r²SCAN gives Li3NbO4 (lithium orthoniobate) (space group I-43m) a volume of 9.2 Å³/atom. Experimentally, Li3NbO4 (I-43m) has a volume of 9.30 Å³/atom (295 K, diffraction).